We ran PBEsol on TaMoC2 [P-6m2] and found that its bulk resistivity at room temperature is 30.0 μΩ cm.
Experiment gives PdTe2 (P-3m1) a resistivity of 60 μΩ cm (CdI2 type, ceramic, 300 K, electrical resistivity). When merenskyite (palladium ditelluride) is calculated with r2SCAN, the bulk resistivity at room temperature is 23.6 μΩ cm.
We ran PBEsol on hexagonal Zr2RuC [P63/mmc] and found that its bulk resistivity at room temperature is 63.3 μΩ cm.
We ran PBEsol on hexagonal PtCu [P-6m2] and found that its bulk resistivity at room temperature is 4.2 μΩ cm.
When NbN (fcc, Fm-3m) at ambient pressure is measured, the resistivity is 78 μΩ cm. When delta′-NbN [P63/mmc] (at 8 GPa) is calculated with r2SCAN, the bulk resistivity at room temperature is 16.2 μΩ cm.
Measurements on unstrained WC (P-6m2) find a resistivity of 20 μΩ cm (298 K). When hexagonal tungsten carbide (+1% biaxial strain in the (0001) plane) is calculated with r2SCAN, the bulk resistivity at room temperature is 13.9 μΩ cm.
In the lab, TiAl (phase not stated) shows a resistivity of 48.5 μΩ cm (fused sample). We ran PBEsol on TiAl [P4/nmm] (4 + 4 superlattice) and found that its bulk resistivity at room temperature is 30.5 μΩ cm.
When ScAl3 [Pm-3m] (on the lattice of RhAl3) is calculated with PBEsol, the bulk resistivity at room temperature is 3.5 μΩ cm.
When Hf2ZrC3 [P-3m1] is calculated with PBEsol, the bulk resistivity at room temperature is 14.9 μΩ cm.
We ran PBEsol on Zr3Hf [Pm-3m] (remark: doubtful) and found that its bulk resistivity at room temperature is 32.0 μΩ cm.
When NbWC2 [P-6m2] is calculated with PBEsol, the bulk resistivity at room temperature is 29.5 μΩ cm.
When B2 MgAu [Pm-3m] is calculated with PBEsol, the bulk resistivity at room temperature is 5.7 μΩ cm.
When trigonal Nb2Mo [P-3m1] is calculated with r2SCAN, the bulk resistivity at room temperature is 9.0 μΩ cm.
In the lab, unstrained Ta (Im-3m) shows a resistivity of 13.4 μΩ cm (293 K). When body-centered cubic tantalum (+0.75% biaxial strain in the (001) plane) is calculated with r2SCAN, the bulk resistivity at room temperature is 14.8 μΩ cm.
We ran r2SCAN on antiperovskite Sc3InN and found that its bulk resistivity at room temperature is 21.5 μΩ cm.
We ran PBEsol on Zr2NbCN2 [P3m1] and found that its bulk resistivity at room temperature is 25.4 μΩ cm.
We ran r2SCAN on rock-salt scandium antimonide [Fm-3m] and found that its bulk resistivity at room temperature is 16.8 μΩ cm.
When tetragonal CuAl3 [I4/mmm] is calculated with r2SCAN, the bulk resistivity at room temperature is 4.4 μΩ cm.
When tetragonal NbMo2Al [P4/mmm] is calculated with PBEsol, the bulk resistivity at room temperature is 51.4 μΩ cm.
We ran PBEsol on tetragonal WTiC [I-4m2] (on the lattice of WMoC) and found that its bulk resistivity at room temperature is 53.9 μΩ cm.
When CsCl-type rhodium aluminide (-1.5% uniaxial strain along [111]) is calculated with PBEsol, the bulk resistivity at room temperature is 4.3 μΩ cm.
When trigonal Zr2TiC3 [P-3m1] is calculated with PBEsol, the bulk resistivity at room temperature is 16.6 μΩ cm.
We ran PBEsol on rhombohedral RuNi [R-3m] and found that its bulk resistivity at room temperature is 10.5 μΩ cm.
We ran r2SCAN on RuCu [P-6m2] and found that its bulk resistivity at room temperature is 16.6 μΩ cm.